{"compound": "zirconium silicon sulfide (ZrSiS)", "space_group": "P4/nmm", "method": "PBE+D3(BJ)", "atomic volume [A^3/atom]": 17, "experiment": "volume = 16.86 Å³/atom (diffraction)"}
{"compound": "B2 TiZn", "method": "r2SCAN", "atomic volume [A^3/atom]": 15}
{"compound": "Cd1 Te2 Zn1", "space_group": "P-4m2", "system": "(001) plane strained biaxially by -3%", "method": "SevenNet-0 (machine-learned potential)", "atomic volume [A^3/atom]": 32}
{"compound": "delafossite PdCoO2", "space_group": "R-3m", "method": "LAK", "atomic volume [A^3/atom]": 11}
{"compound": "B2 MgAg", "space_group": "Pm-3m", "system": "-1.5% biaxial strain in the (111) plane", "method": "vdW-DF-C09", "atomic volume [A^3/atom]": 17, "experiment": "unstrained MgAg (Pm-3m): volume = 18.00 Å³/atom (diffraction)"}
{"compound": "Al1 Co1 Cu1 Ti1", "space_group": "P4mm", "system": "uniaxial strain ε = +0.5% along [100]", "method": "PET-OMAD-S (machine-learned potential)", "atomic volume [A^3/atom]": 13}
{"compound": "LaGdO3", "space_group": "P3m1", "method": "PBEsol", "atomic volume [A^3/atom]": 15}
{"compound": "Br3 Cl3 Cs2 Tl2", "space_group": "Fmm2", "system": "uniaxial strain ε = -1.6% along [010]", "method": "r2SCAN", "atomic volume [A^3/atom]": 37}
{"compound": "Pd4Pt2Si3", "space_group": "Amm2", "method": "PBEsol", "atomic volume [A^3/atom]": 14}
{"compound": "Cd1 Hg1 Te4 Zn2", "space_group": "Cm", "system": "uniaxial strain ε = +1% along [010]", "method": "PET-MAD-S 1.6 (machine-learned potential)", "atomic volume [A^3/atom]": 32}
{"compound": "Cd2 S1 Se3 Sn2", "space_group": "R3m", "system": "(10-10) plane strained biaxially by -1%", "method": "PET-MAD-S 1.6 (machine-learned potential)", "atomic volume [A^3/atom]": 24}
{"compound": "Hf1 O6 Ti1 Zr1", "space_group": "P3m1", "method": "r2SCAN", "atomic volume [A^3/atom]": 10}
{"compound": "ScNbP2Cl2", "space_group": "Pm", "method": "vdW-DF-C09", "atomic volume [A^3/atom]": 18}
{"compound": "kesterite CZTS", "method": "PBE", "atomic volume [A^3/atom]": 20, "experiment": "volume = 20.02 Å³/atom (293 K, diffraction)"}
{"compound": "As1 In2 P1", "space_group": "R3m", "method": "SevenNet-l3i5 (machine-learned potential)", "atomic volume [A^3/atom]": 28}
{"compound": "rock-salt YAs", "space_group": "Fm-3m", "method": "rSCAN", "atomic volume [A^3/atom]": 25, "experiment": "volume = 24.21 Å³/atom (diffraction)"}
{"compound": "Bi1 Ga1 O3", "space_group": "R3c", "system": "(0001) plane strained biaxially by -1.5%", "method": "PBEsol", "atomic volume [A^3/atom]": 12}
{"compound": "Co1 La2 Ni1", "space_group": "R3m", "system": "6 GPa", "method": "rev-vdW-DF2", "atomic volume [A^3/atom]": 22}
{"compound": "Pt2 S7 Se1 Sn2", "space_group": "Cm", "method": "r2SCAN+D3(BJ)", "atomic volume [A^3/atom]": 22}
{"compound": "Cl2 N2 Pb2 Si1", "space_group": "C2/m", "system": "6 GPa", "method": "LDA", "atomic volume [A^3/atom]": 17}
{"compound": "Al4 F3 N3", "space_group": "C2", "system": "(001) plane strained biaxially by -1%", "method": "r2SCAN", "atomic volume [A^3/atom]": 9}
{"compound": "ScBN2", "space_group": "R3m", "method": "PET-MAD-S 1.6 (machine-learned potential)", "atomic volume [A^3/atom]": 10}
{"compound": "Fe1 Ni1", "space_group": "R-3m", "system": "uniaxial strain ε = -0.5% along [0001]", "method": "MACE-MPA-0 (machine-learned potential)", "atomic volume [A^3/atom]": 11, "experiment": "unstrained Fe1 Ni1 (P4/mmm): volume = 11.49 Å³/atom (diffraction)"}
{"compound": "Ga1 Lu1 O3", "space_group": "P63/mmc", "method": "PBE", "atomic volume [A^3/atom]": 12}
{"compound": "1T-platinum diselenide", "space_group": "P-3m1", "system": "(0001) plane strained biaxially by -2.25%", "method": "PBE+D3(BJ)", "atomic volume [A^3/atom]": 20, "experiment": "unstrained PtSe2 (P-3m1): volume = 20.18 Å³/atom (diffraction)"}
{"compound": "Ge5 Sn4 Zr1", "space_group": "R3m", "method": "r2SCAN", "atomic volume [A^3/atom]": 29}
{"compound": "tantalum dioxide (TaO2)", "space_group": "P63/mmc", "method": "LDA", "atomic volume [A^3/atom]": 12, "experiment": "TaO2 (I41/a): volume = 11.31 Å³/atom (diffraction)"}
{"compound": "PX-phase PTO", "method": "r2SCAN", "atomic volume [A^3/atom]": 15, "experiment": "volume = 14.65 Å³/atom (293 K, diffraction)"}
{"compound": "Lu1 O7 Sc1 Si2", "space_group": "C2", "system": "4 GPa", "method": "r2SCAN", "atomic volume [A^3/atom]": 12}
{"compound": "Mo1 S1 Se1", "space_group": "P3m1", "method": "PET-OMAD-S+D3(BJ) (machine-learned potential)", "atomic volume [A^3/atom]": 17}
{"compound": "C1 O6 Si2", "space_group": "C222", "method": "PBE", "atomic volume [A^3/atom]": 12}
{"compound": "In3BP4", "space_group": "P-43m", "method": "GFN1-xTB (tight binding)", "atomic volume [A^3/atom]": 22}